crystal, space group, system, observed, method, remark, result
In5AlN3As3, No. 156, -, -, PET-OMat-S (machine-learned potential), -, volume 21 Å³/atom
ordered PbSe0.5Te0.5, No. 129, +0.8% biaxial strain in the (001) plane, "unstrained PbSe0.5Te0.5 (alloy, Fm-3m): band gap = 0.3 eV (300 K, optical gap)", HISS, -, "computed smallest direct gap 0.942 eV; energy relative to the unstrained cell 1.580 meV/atom; mean in-plane stress, positive in tension 0.987 GPa"
InAl4PAs4, No. 160, -1.5% uniaxial strain along [0001], -, r2SCAN, -, mean transverse strain 0.320 %
ordered Zn0.5Cd0.5S, No. 26, -, -, r2SCAN+D3(BJ)-ATM, -, energy of mixing from CdS and ZnS in the P63mc structure 10.98 meV/atom
In2H2IBr3, P3m1, on the lattice of Sc2H2IBr3, -, MS2, -, computed band gap 0.0 eV
TiCuZnAl, Pmmm, -, -, PBEsol, without LO-TO splitting, highest zone-center phonon 369 cm-1
Ta6CN5, No. 155, -, -, HSE06, -, formation energy -1.1 eV/atom
thortveitite-type indium digermanate, No. 12, +1% biaxial strain in the (001) plane, -, r2SCAN, -, longest distance from In to its first shell of neighbours 2.250 Å; strain normal to the (001) plane -1.062 %
Ti2CO, No. 164, -, -, r2SCAN, -, volume 10 Å³/atom
BaMnZnF6, No. 149, -, -, PBEsol+SOC, -, magnetic moment 0.6 μB/atom
CaZn3S2Se2, No. 38, -, -, r2SCAN, -, hole mass (harmonic mean over directions) 0.527 m_e
CaMgO2 (calcium magnesium dioxide), No. 129, -, -, AM05, -, computed band gap 2.8 eV